Compound, Symmetry, Case, Method, Remark, Result, expt.
Ag1 Ga1 Hg1 Se3, C2221, -, r2SCAN, -, net moment 0.00 μB per atom, -
RbAlGe2O6, P-31m, -, r2SCAN+rVV10, -, density 4.16 g/cm³; energy above competing phases 43 meV/atom; cohesive energy 5.26 eV/atom, -
Br3 Cl14 P1, R3, -, r2SCAN+D3, -, calculated band gap 2.01 eV, -
Br5 Cr1 F1 K3, Pm, -, r2SCAN+U, -, net moment 0.00 μB per atom, -
In2IBr, Amm2, -, HSEsol, -, calculated least direct gap 1.48 eV; density 5.41 g/cm³; energy above competing phases 13 meV/atom, -
NaMgNiH6, F-43m, -, r2SCAN, -, density 2.64 g/cm³; energy above competing phases 77 meV/atom; cohesive energy 2.55 eV/atom; states at Fermi level 0.19 per eV per atom, -
calcite calcium carbonate, -, -, optB86b-vdW, -, energy of formation -2.42 eV per atom, "formation enthalpy = -1206.9 kJ/mol (limestone (calcite), 298.15 K)"
Cu1 F6 Pd1, R-3, -, r2SCAN, -, density 4.95 g/cm³; energy above competing phases -35 meV/atom; cohesive energy 3.27 eV/atom, -
H7 K3 O17 S4, P1, -, G0W0 with the Bethe-Salpeter equation (from r2SCAN), -, calculated optical gap by G0W0 and the Bethe-Salpeter equation 8.20 eV; energy of the lowest direct exciton by G0W0 and the Bethe-Salpeter equation 8.26 eV; calculated binding energy of the exciton that the optical gap counts 1.40 eV, -
Ruddlesden-Popper Sr3Mn2O7, -, no spin, PBE, -, volume 12.0 Å³ per atom, -
Ag1 As1 Si1 Te1, I212121, -, HSE06, -, calculated band gap 1.17 eV, -
Ca1 Mn1 Sn1, P4/nmm, -, r2SCAN, -, energy of formation -0.54 eV per atom, -
Lu2 O6 W1, P212121, -, HSE06, -, energy of formation -3.07 eV per atom, -
Ba2 Nb1 O6 Pm1, I4/m, -, r2SCAN, -, density 6.43 g/cm³; energy above competing phases -39 meV/atom, -
Al1 Nb1 Ti2, Fm-3m, -, r2SCAN, -, calculated band gap 0.00 eV, -
stannite-type copper manganese tin selenide, -, -, HSE06, -, largest atomic moment 4.42 μB; magnetisation 0.00 T; lead of parallel spins over the best other order -3 meV per magnetic atom, -
Al1 Be1 Rh2, P4/mmm, -, r2SCAN, -, density 8.45 g/cm³; energy above competing phases -12 meV/atom; cohesive energy 5.50 eV/atom; states at Fermi level 0.22 per eV per atom, -
Be2 Co2 Gd1, I4/mmm, -, r2SCAN, -, largest atomic moment 7.11 μB; magnetisation 0.00 T; size of the spin polarisation at Fermi level 0.0 %; lead of parallel spins over the best other order -57 meV per magnetic atom, -
Mn2F3, P-31m, -, r2SCAN+U, -, largest atomic moment 4.26 μB; magnetisation 0.00 T; lead of parallel spins over the best other order -81 meV per magnetic atom, -
C2 Ta1 Ti1, P4/mmm, -, r2SCAN, -, net moment 0.00 μB per atom, -
Ba1 Bi1 Li1, Pnma, -, PBE, -, density 5.98 g/cm³; energy above competing phases -86 meV/atom; cohesive energy 2.87 eV/atom, -
Cu3 Ti2 Zr3, P63/mcm, -, r2SCAN, -, net moment 0.00 μB per atom, -
La1 N2 U1, R-3m, -, PBE, -, largest atomic moment 0.72 μB; magnetisation 0.16 T; size of the spin polarisation at Fermi level 63 %; lead of parallel spins over the best other order 1 meV per magnetic atom, -
Se2IBr2Cl, R3, -, r2SCAN+D4, -, energy of formation -0.05 eV per atom, -
Cu4 In1 U1, F-43m, -, PBE, -, net moment 0.00 μB per atom, -
LuAcO3, R-3c, -, HSE06, -, volume 15.4 Å³ per atom, -
elpasolite K2NaScF6, Fm-3m, -, HSE06, -, volume 15.4 Å³ per atom, volume = 15.20 Å³/atom (diffraction)
Eu1 La1 O3, Pnma, -, r2SCAN, the magnetic order is undecided, net moment 1.20 μB per atom, -
phosphorus pentoxide, I213, -, r2SCAN, -, net moment 0.00 μB per atom, -
Cl6 Hg1 Pt1, R-3, -, "r2SCAN+rVV10, fully quasi-harmonic", -, mean linear thermal expansion at 300 K in the full quasi-harmonic approximation by r2SCAN 18.8 10⁻⁶/K, -
C2 O6 Rb1 Ru1, R-3, -, r2SCANh, -, volume 13.1 Å³ per atom, -
As3 Hg1 Si5 Tl1, R3m, -, "r2SCAN+rVV10, averaged at 300 K", -, mean hole mass 1.33 mₑ, -